Calculated properties

ordered In0.5Al0.5Sb (R3m, no. 160) by PBE → calculated direct band gap 0.186 eV
Ge8S3Se2Te3 (C2/m, no. 12), under 6 GPa pressure by PBE0 → calculated bandgap 0.20 eV
ordered Sc0.75In0.25N (C2/m, no. 12), +0.75% [001] uniaxial strain by PET-OMat-S (machine-learned potential) → strain energy 0.647 meV atom⁻¹, tension-positive uniaxial stress 2.360 GPa
In6Se7 (P21/m, no. 11), -1.6% [010] uniaxial strain by r2SCAN → unit cell dimension a 9.568 Å, lattice parameter b 4.030 Å, cell parameter along the c axis 18.02 Å, D_calc 6.041 g/cm³, mean distance to the closest neighbouring atom 2.727 Å, minimum distance from Se to its nearest neighbors 2.657 Å; vs measured: In6Se7 (P21/m): a = 9.433 Å (on the paper's own axes)
Li2Ca2SbAs (Pmm2, no. 25) by PBE → density of states within about 0.2 eV of the Fermi energy 0.192 states/eV per atom
Pt5Pd3Si8 (Pm, no. 6), under 3 GPa pressure by PBEsol → density of states within about 0.4 eV of the Fermi energy 0.249 states/eV per atom
marcasite-type NiAs2 by PBE → ΔHf -0.26 eV per atom
4H-SnS2 by HSE06@PBE → calculated direct band gap 2.208 eV; vs measured: SnS2 (CdI2 type, P-3m1): smallest direct gap 2.88 eV (single crystal, forbidden direct transitions, optical absorption)